MnGe in P6/mmm was studied in r2SCAN, where its total magnetic moment per atom equals 1.10 μB/atom. In experiments on MnGe (cubic B20 (FeSi type), P213), the saturation moment per atom is 1 μB (ceramic, high-field magnetisation).

Within r2SCAN, TiNi in P-3 is found to have a total magnetic moment per atom of 0.00 μB/atom.

Within r2SCAN, Sc6CoGa2 in P-62m is found to have a total magnetic moment per atom of 0.31 μB/atom.

Within r2SCAN, La2Ta2O5Se2 in I4/mmm is found to have a total magnetic moment per atom of 0.11 μB/atom.

Sr6As2PTe in P21/c was studied in r2SCAN+rVV10, where its total magnetic moment per atom equals 0.10 μB/atom.

Within r2SCAN, Zr2CoNi6 in C2/m is found to have a total magnetic moment per atom of 0.25 μB/atom.

Within r2SCAN, Ti3WAl in C2/m is found to have a total magnetic moment per atom of 0.21 μB/atom.

Hf2Cr3Ir in P63/mmc was studied in r2SCAN, where its total magnetic moment per atom equals 0.26 μB/atom.

Mn2IrBr8 in C2/m was studied in r2SCAN+U+rVV10, where its total magnetic moment per atom equals 0.82 μB/atom.

La2RhIr3P4 in P-4m2 was studied in r2SCAN, where its total magnetic moment per atom equals 0.03 μB/atom.

Within r2SCAN+U, LiWSb2O8 in Cmmm is found to have a total magnetic moment per atom of 0.00 μB/atom.

Ta2MoO6 in P-31m was studied in r2SCAN+U, where its total magnetic moment per atom equals 0.00 μB/atom.

Cs3La2CeTe6 in C2/m was studied in r2SCAN+rVV10, where its total magnetic moment per atom equals 0.08 μB/atom.

RbPdCr2O8 in P-3 was studied in r2SCAN, where its total magnetic moment per atom equals 0.00 μB/atom.

Zr4CoNiBi2 in Pm was studied in r2SCAN, where its total magnetic moment per atom equals 0.00 μB/atom.

Within r2SCAN+rVV10, K2MnUTe4 in P2/m is found to have a total magnetic moment per atom of 0.88 μB/atom.